{"compound": "LaFe4Sb12", "space_group": "Im-3", "system": "Co substituting for Fe, 12.5% Co", "method": "PBEsol", "a-axis length [angstrom]": 9.048, "⟨d⟩ from the doped site to its 6 NNs [angstrom]": 2.526, "ΔV_atom/V_atom [%]": -0.179}
{"compound": "rhombohedral ordered In0.5GaAl0.5O3", "space_group": "R3, no. 146", "system": "substitutional lead impurity at the indium site, 1 in every 4 substituted", "method": "PBEsol", "a-axis length [angstrom]": 5.118, "lattice constant c [angstrom]": 13.49, "⟨d⟩ from the doped site to its 6 NNs [angstrom]": 2.318, "ΔV_atom/V_atom [%]": 1.261}
{"compound": "orthorhombic HfSiO4 (hafnium(IV) silicate)", "space_group": "Cmmm, no. 65", "method": "PBE", "a-axis length [angstrom]": 6.405, "b [angstrom]": 6.589, "lattice constant c [angstrom]": 2.983}
{"compound": "orthorhombic Ni2GaBi", "space_group": "Pmn2_1, no. 31", "method": "PBE", "a-axis length [angstrom]": 4.053, "b [angstrom]": 6.236, "lattice constant c [angstrom]": 5.171, "ρ [g/cm3]": 10.06, "mean NN distance [angstrom]": 2.540, "shortest interatomic distance d_min [angstrom]": 2.460}
{"compound": "trigonal KTlBr2", "space_group": "P-3m1, no. 164", "method": "PBEsol", "a-axis length [angstrom]": 4.523, "lattice constant c [angstrom]": 7.940, "ρ [g/cm3]": 4.761, "mean NN distance [angstrom]": 3.272, "shortest interatomic distance d_min [angstrom]": 3.264}
{"compound": "HfTi3O8", "space_group": "C222", "method": "PBEsol", "a-axis length [angstrom]": 5.400, "b [angstrom]": 9.845, "lattice constant c [angstrom]": 5.407}
{"compound": "monoclinic ordered Cd0.25Zn0.75O", "space_group": "Cm, no. 8", "method": "PBEsol", "a-axis length [angstrom]": 12.17, "b [angstrom]": 3.302, "lattice constant c [angstrom]": 5.754, "ρ [g/cm3]": 6.048, "mean NN distance [angstrom]": 1.992, "lattice angle β of the conventional cell [°]": 117.7}
{"compound": "MgCu2-type CaAl2", "system": "substitutional germanium impurity at the aluminum site, 1 in every 16 substituted", "method": "PBEsol", "a-axis length [angstrom]": 7.922, "⟨d⟩ from the doped site to its 6 NNs [angstrom]": 2.833, "ΔV_atom/V_atom [%]": -0.581}
{"compound": "trigonal Cd3S2Se", "space_group": "P3m1, no. 156", "system": "substitutional gallium impurity at the cadmium site (next to 3 S and 1 Se), 8.33% Ga substitution", "method": "r2SCAN", "a-axis length [angstrom]": 4.207, "lattice constant c [angstrom]": 10.31, "⟨d⟩ from the doped site to its 4 NNs [angstrom]": 2.419, "ΔV_atom/V_atom [%]": -0.581}
{"compound": "trigonal ordered Ge0.75Si0.25", "space_group": "P3m1, no. 156", "system": "substitutional antimony impurity at the germanium site (site 6 of 9), 1 in every 27 substituted", "method": "r2SCAN", "a-axis length [angstrom]": 3.973, "lattice constant c [angstrom]": 19.66, "⟨d⟩ from the doped site to its 4 NNs [angstrom]": 2.615, "ΔV_atom/V_atom [%]": 1.685}
{"compound": "triclinic Zr2NbMoC4", "space_group": "P-1, no. 2", "system": "substitutional silicon impurity at the carbon site (next to 2 Mo, 1 Nb and 3 Zr), 1 in every 16 substituted", "method": "PBE", "a-axis length [angstrom]": 3.273, "b [angstrom]": 5.635, "lattice constant c [angstrom]": 5.623, "⟨d⟩ from the doped site to its 6 NNs [angstrom]": 2.532, "ΔV_atom/V_atom [%]": 3.429}
{"compound": "monoclinic ordered Ge0.5Si2Sn0.5C2", "space_group": "Cm, no. 8", "system": "substitutional nitrogen impurity at the carbon site (site 1 of 4), 1 in every 12 substituted", "method": "PBE", "a-axis length [angstrom]": 5.713, "b [angstrom]": 3.297, "lattice constant c [angstrom]": 14.27, "⟨d⟩ from the doped site to its 4 NNs [angstrom]": 1.985, "ΔV_atom/V_atom [%]": -0.270}
{"compound": "orthorhombic SbSeI (antimony selenide iodide)", "space_group": "Pnma, no. 62", "system": "substitutional tellurium impurity at the iodine site, 12.5% Te substitution", "method": "PBE+D3(BJ)", "a-axis length [angstrom]": 8.612, "b [angstrom]": 4.108, "lattice constant c [angstrom]": 10.33, "⟨d⟩ from the doped site to its 2 NNs [angstrom]": 3.020, "ΔV_atom/V_atom [%]": -0.843}
{"compound": "monoclinic ordered Si2.5Ge0.5N4", "space_group": "Cc, no. 9", "method": "r2SCAN", "a-axis length [angstrom]": 7.805, "b [angstrom]": 13.56, "lattice constant c [angstrom]": 5.675, "lattice angle β of the conventional cell [°]": 90.60}
{"compound": "monoclinic ordered Sn0.1Si0.4Ge0.5", "space_group": "Cm, no. 8", "method": "PBEsol", "a-axis length [angstrom]": 6.930, "b [angstrom]": 20.01, "lattice constant c [angstrom]": 4.001}
{"compound": "vysotskite (PdS)", "space_group": "P42/m", "method": "PBE", "a-axis length [angstrom]": 6.508, "lattice constant c [angstrom]": 6.666, "expt.": "a = 6.443, c = 6.623 Å (tetragonal)"}
{"compound": "orthorhombic NbPt2Al3", "space_group": "Pmc2_1, no. 26", "system": "substitutional gallium impurity at the platinum site (11-fold site), 1 in every 8 substituted", "method": "PBE", "a-axis length [angstrom]": 3.960, "b [angstrom]": 8.469, "lattice constant c [angstrom]": 5.634, "⟨d⟩ from the doped site to its 11 NNs [angstrom]": 2.816, "ΔV_atom/V_atom [%]": 0.280}
{"compound": "cubic LiPdGa2", "space_group": "Fm-3m, no. 225", "method": "PBEsol", "a-axis length [angstrom]": 6.096, "expt.": "a = 6.055 Å (diffraction)"}
{"compound": "trigonal SrMgCuSb2", "space_group": "P3m1, no. 156", "system": "substitutional silicon impurity at the antimony site (next to 1 Cu and 3 Mg), 1 in every 12 substituted", "method": "PBEsol", "a-axis length [angstrom]": 4.415, "lattice constant c [angstrom]": 7.837, "⟨d⟩ from the doped site to its 4 NNs [angstrom]": 2.546, "ΔV_atom/V_atom [%]": -1.407}
{"compound": "orthorhombic RuNiSnSi", "space_group": "Pmn2_1, no. 31", "method": "PBE", "a-axis length [angstrom]": 3.682, "b [angstrom]": 6.276, "lattice constant c [angstrom]": 5.525, "ρ [g/cm3]": 7.975, "mean NN distance [angstrom]": 2.414, "shortest interatomic distance d_min [angstrom]": 2.292}
{"compound": "orthorhombic Ag2CuSn", "space_group": "Pmm2, no. 25", "system": "substitutional gold impurity at the silver site (site 1 of 3), 25% Au substitution", "method": "PBE", "a-axis length [angstrom]": 4.739, "b [angstrom]": 5.943, "lattice constant c [angstrom]": 5.094, "⟨d⟩ from the doped site to its 12 NNs [angstrom]": 2.946, "ΔV_atom/V_atom [%]": 0.090}
{"compound": "monoclinic ordered Hf0.5Ti0.5Si", "space_group": "Cm, no. 8", "system": "substitutional germanium impurity at the silicon site (site 5 of 6), 6.25% Ge substitution", "method": "PBEsol", "a-axis length [angstrom]": 13.35, "b [angstrom]": 7.388, "lattice constant c [angstrom]": 5.105, "⟨d⟩ from the doped site to its 9 NNs [angstrom]": 2.647, "ΔV_atom/V_atom [%]": 0.420}
{"compound": "Nb2CAl MAX phase", "space_group": "P6_3/mmc, no. 194", "method": "r2SCAN", "a-axis length [angstrom]": 3.103, "lattice constant c [angstrom]": 13.95, "expt.": "a = 3.1, c = 13.8 Å (MAX phase)"}
{"compound": "cubic LiAg2Ga", "space_group": "Fm-3m, no. 225", "method": "PBEsol", "a-axis length [angstrom]": 6.252}